[DFT-PBEsol] Si4C3Ge in Cm, No. 8, [100] axis strained uniaxially by -4.5%: near-Fermi-level density of states (DOS, window half-width ≈ 0.2 eV) = 0.119 states/eV per atom, stress along the uniaxial loading direction (positive for tension) = -12.50 GPa
[DFT-PBE] WC-type NbN in P-6m2: mean atomic volume = 10.9 Å3/atom; vs experiment: volume = 10.44 Å³/atom (diffraction)
[DFT (LDA)] NaI in Fm-3m: calculated E_g = 3.61 eV; vs experiment: band gap = 5.9 eV (300 K, Tl-activated scintillator)
[TPSS] SrZnNF in P4/nmm, No. 129 (remark: doubtful): harmonic average of the effective mass of holes over crystal directions = 0.739 m_0
[rev-vdW-DF2] WMoSe2Te2 in Cm, No. 8, [010] axis strained uniaxially by -2.4%: distance from Mo to its farthest first-shell neighbor = 2.733 Å, strain averaged over the two transverse directions = 0.485 %
[DFT-PBE] GeSi2 in I-4m2, No. 119: calculated E_g = 0.56 eV
[DFT-PBEsol] GeSiO4 in P-6m2, No. 187 (remark: doubtful): harmonic average of the effective mass of holes over crystal directions = 1.850 m_0
[PBE+D3(BJ)] Sn3SSe5 in P3m1, No. 156, (0001)-plane biaxial strain: +1%: mean atomic volume = 25.3 Å3/atom
[DFT-PBEsol] vacancy-ordered double perovskite cesium tin(IV) iodide: mean atomic volume = 42.9 Å3/atom; vs experiment: volume = 43.67 Å³/atom (293 K, diffraction)
[PET-OMat-S (machine-learned potential)] ZrVSe2Te2, sheet, in-plane ε_xx = ε_yy = +1.6%: elastic strain energy = 3.563 meV atom⁻¹, mean in-plane stress (σ_xx + σ_yy)/2 (negative in compression) = 0.887 N/m
[TPSS] Ga4AsSb3 in Cm, No. 8 (remark: doubtful: it includes the strain energy of another functional's geometry): formation enthalpy = -0.16 eV per atom
[DFT-PBEsol] SnSiO4 in Cmmm, No. 65: calculated E_g = 2.14 eV